As measured, unstrained Ba3In2O6 (I4/mmm) has a volume of 17.29 Å³/atom (diffraction). With DFT (PBE), we obtain for Ba3In2O6 (I4/mmm) (-1.2% strain applied along the [001] axis) a volume of 18.0 Å³/atom.

With SevenNet-0 (machine-learned potential), we obtain for SnWO5 (Pm) (-2.4% strain applied along the [100] axis) an energy relative to the unstrained cell of 5.777 meV/atom and a uniaxial stress, positive in tension of -5.551 GPa.

With PBE+U, we obtain for CsMnTiF7 (Cmcm) a magnetic moment of 0.50 μB/atom.

Calculations on W3Mo4 (R-3m) with optB88-vdW yield a volume of 16.4 Å³/atom.